When TaNbCN (Pm) (+1% biaxial strain in the (001) plane) is calculated with DFT-r2SCAN, the density of electronic states g(E) within roughly 0.2 eV on either side of the Fermi level is 0.529 states/eV per atom.
Experiment gives GaN (P63mc) at ambient pressure a volume of 11.52 Å³/atom (diffraction). We ran GFN1-xTB (tight binding) on zinc-blende GaN (F-43m) (at 3 GPa) and found that its atomic volume is 12.5 A^3/atom.
Measurements on Zr (Im-3m) find a volume of 23.72 Å³/atom (diffraction). We ran PET-MAD-S 1.6 (machine-learned potential) on omega-Zr (P6/mmm, No. 191) and found that its atomic volume is 23.2 A^3/atom.
When ordered Sn0.5Ge0.5 (Imm2, No. 44) (+1.2% [010] uniaxial strain) is calculated with LAK, the density of electronic states g(E) within roughly 0.2 eV on either side of the Fermi level is 0.031 states/eV per atom.
When InB5N5P (Amm2, No. 38) is calculated with PBE+D3 (remark: doubtful: it includes the strain energy of another functional's geometry), the formation enthalpy is -0.40 eV per atom.
We ran MACE-MPA-0+D3(BJ) (machine-learned potential) on Ga3Al2AsSb4 (Cm) (-3% biaxial strain in the (001) plane) and found that its elastic strain energy is 13.89 meV/atom and its direction-averaged in-plane stress σ_ip (positive for tension) is -2.739 GPa.
We ran DFT-PBE on HfZrN (Cmmm) and found that its DOS at the Fermi level is 0.464 states/eV per atom.
When K2AgGaF6 (Fm-3m, No. 225) (lattice parameters set to K2AgInF6 values) is calculated with PET-OMat-S+D3(BJ) (machine-learned potential), the polycrystalline longitudinal elastic wave velocity v_l is 3.106 km/s, the polycrystalline transverse sound velocity is 1.245 km/s and the Debye temperature from elastic wave velocities is 160.8 K.
When cubic Cs3Sb (biaxially strained by +2.4% in the (110) plane) is calculated with PET-OMAD-S (machine-learned potential) (remark: without LO-TO splitting), the maximum zone-center phonon frequency (no LO-TO splitting) is 74 cm-1.
We ran MACE-MPA-0 (machine-learned potential) on In2AlAs3 (P3m1, No. 156) (-3.6% [11-20] uniaxial strain) and found that its elastic strain energy is 7.494 meV/atom and its applied uniaxial stress (σ > 0 for tension) is -2.474 GPa.
When Ca2HfTeO6 (C2/m, No. 12) is calculated with DFT-PBE, the atomic volume is 13.8 A^3/atom.
We ran DFT-PBEsol on SiPd (P63/mmc, No. 194) and found that its elastic modulus C33 is 267.1 GPa, its elastic modulus C44 is 83.77 GPa and its Voigt-Reuss-Hill Poisson ratio ν_VRH is 0.408.
Measurements on SrRuO3 (orthorhombic) at ambient pressure find a saturation moment per atom of 0.28 μB (low temperature). When cubic SrRuO3 (under 2.5 GPa) is calculated with DFT-r2SCAN, the total magnetic moment per atom is 0.42 μ_B/atom.
We ran PET-OMat-S (machine-learned potential) on HfTi3O8 (Cmmm) (+1.5% uniaxial strain along [010]) and found that its elastic strain energy is 2.872 meV/atom and its applied uniaxial stress (σ > 0 for tension) is 5.405 GPa.
When ordered Sn0.5Si0.5O2 (P21/c, No. 14) is calculated with DFT-PBE, the atomic volume is 10.1 A^3/atom.
We ran DFT-PBEsol on a two-dimensional structure of WTe2 (ε_biax = +1.6% in plane) (remark: without LO-TO splitting) and found that its maximum zone-center phonon frequency (no LO-TO splitting) is 244 cm-1.
We ran MACE-MPA-0 (machine-learned potential) on InGe (F-43m, No. 216) (under 4 GPa) and found that its B_0 is 53 GPa.
When a sheet of SnGeSeTe (+3% uniaxial strain along a shortest lattice vector) is calculated with HSE06@PBE, the calculated smallest valence-to-conduction band gap at the same k-point is 1.125 eV.
We ran MACE-MPA-0 (machine-learned potential) on Mg2Zn3O5 (Imm2) (-0.5% biaxial strain in the (001) plane) and found that its atomic volume is 12.3 A^3/atom.
We ran DFT-PBEsol on HfTiNbN3 (I4mm, No. 107) (biaxially strained by +3% in the (110) plane) and found that its perpendicular strain ε_⊥ along the (110) normal is -1.133 %.
We ran DFT-PBEsol on Fe3Co2Mn (P-3m1, No. 164) (biaxially strained by +2% in the (10-10) plane) and found that its total magnetic moment per atom is 2.16 μ_B/atom.
We ran DFT (LDA) on GeSnO3 (Pm-3m, No. 221) and found that its B_0 is 184 GPa.
We ran DFT-r2SCAN on HfNb2N3 (P2/m, No. 10) and found that its density of electronic states g(E) within roughly 0.4 eV on either side of the Fermi level is 0.393 states/eV per atom.
When YScAlN3 (C2/m, No. 12) (under 1.5 GPa) is calculated with DFT-PBEsol, the calculated energy band gap is 0.25 eV.
When ordered In0.25Ga0.75S (P3m1, No. 156) is calculated with PBE+D3(BJ) (remark: without LO-TO splitting), the maximum zone-center phonon frequency (no LO-TO splitting) is 355 cm-1.
When KLaZr2O6 (Amm2, No. 38) is calculated with DFT-PBE (remark: doubtful), the conduction-band effective mass is 0.83 m0.
When Ga3Te2S (P-3m1, No. 164) is calculated with SevenNet-l3i5 (machine-learned potential) (remark: without LO-TO splitting), the maximum zone-center phonon frequency (no LO-TO splitting) is 138 cm-1.
We ran DFT-PBEsol on Sc2AlN3 (P-3m1, No. 164) (P3m1-type order, 17% pairs of dissimilar atoms) and found that its formation enthalpy is -1.77 eV per atom.
Experiment gives unstrained MoP (P-6m2) a density of 7.34 g/cm³. Experiment gives unstrained MoP (hP2, P-6m2) a = 3.23 Å. We ran DFT-PBEsol on hexagonal MoP (+1.6% [0001] uniaxial strain) and found that its lattice constant a is 3.193 Å, its c-axis length is 3.223 Å, its crystal density is 7.408 g cm⁻³, its nearest-neighbor distance averaged over all atoms is 2.448 Å, its shortest P–X distance (X in the first shell) is 2.448 Å and its d_max from P to its first coordination shell is 2.448 Å.
We ran DFT-r2SCAN on SnC (R3m) (-0.75% biaxial strain in the (0001) plane) and found that its m_h* (harmonic average over directions) is 0.209 m0.
We ran PET-OMat-S (machine-learned potential) on TiMoN2 (P-6, No. 174) (-1.5% [1-100] uniaxial strain) and found that its elastic strain energy is 2.312 meV/atom and its applied uniaxial stress (σ > 0 for tension) is -4.825 GPa.
We ran DFT (LDA) on ordered W0.25Mo0.75O3 (Pm, No. 6) ([010], [100] shear strain component = +1.5%) and found that its conduction-band effective mass is 0.84 m0.